First-principles data

| Formula | Space group | System | measured | Theory | Remark | Result |
|---|---|---|---|---|---|---|
| Cd3Se2Te | Cmc21 | +1% biaxial strain in the (010) plane | - | SevenNet-l3i5+D3(BJ) (machine-learned potential) | - | volume per atom 31.0 Å3/atom |
| hexagonal InN | - | - | volume = 15.39 Å³/atom (diffraction) | PET-OMat-S (machine-learned potential) | - | volume per atom 16.1 Å3/atom |
| hexagonal ordered GaSe0.5S0.5 | P-6m2, hexagonal | (0001)-plane biaxial strain: -1.5%, cell clamped out of plane | - | PBE+D3(BJ) | - | min. optical phonon freq. at Γ (imag. as negative) 24.64 cm-1 |
| trigonal CdHgSTe | P3m1, trigonal | - | - | DFT-PBE | - | isotropic shear modulus μ (Hill approximation) 12.28 GPa; Young's modulus E in the Hill approximation 33.38 GPa; elastic stiffness coefficient c11 55.29 GPa; elastic stiffness coefficient c12 33.04 GPa; elastic stiffness coefficient c13 27.34 GPa; elastic stiffness coefficient c33 72.03 GPa |
| PdTe2 | Pa-3 | - | - | rVV10 | - | isotropic shear modulus μ (Hill approximation) 22.49 GPa; Young's modulus E in the Hill approximation 60.97 GPa; elastic stiffness coefficient c11 100.7 GPa; elastic stiffness coefficient c12 55.33 GPa; elastic stiffness coefficient c44 22.36 GPa; νH 0.356 |
| orthorhombic potassium gold telluride (KAuTe5) | Ibam, orthorhombic | - | - | MACE-MPA-0+D3(BJ) (machine-learned potential) | doubtful: it relaxed to a cell whose proportions differ from the given one's by over 8% | K0 26 GPa |
| hexagonal MoAg intermetallic | P-6m2, hexagonal | - | - | DFT (LDA) | - | min. optical phonon freq. at Γ (imag. as negative) 100.6 cm-1 |
| 1T-HfSe2 | P-3m1, trigonal | - | - | r2SCAN+rVV10 | - | volume per atom 25.2 Å3/atom |
| rhombohedral lanthanum iron bismuth oxide (LaFe2BiO6) | R32, rhombohedral | - | - | DFT-HSE06 | - | largest single-site spin moment (m_max) 4.245 μ_B |
| Fe2Se3O9 | P63/m | +1.5% uniaxial strain along [0001] | - | DFT-PBEsol | not the ground state | net spin moment 0.71 μB/atom |
| rhombohedral ordered Mg0.5Zn0.5O | R-3m, rhombohedral | under biaxial strain of +0.75% in the (0001) plane | - | DFT-PBEsol | - | elastic strain energy 1.170 meV/atom; average in-plane normal stress (+ tensile, − compressive) 2.535 GPa |
| orthorhombic hafnium titanium molybdenum silicide (HfTiMo2Si4) | Pmm2, orthorhombic | - | - | PW91 | doubtful: it includes the strain energy of another functional's geometry | E_form -0.31 eV atom⁻¹ |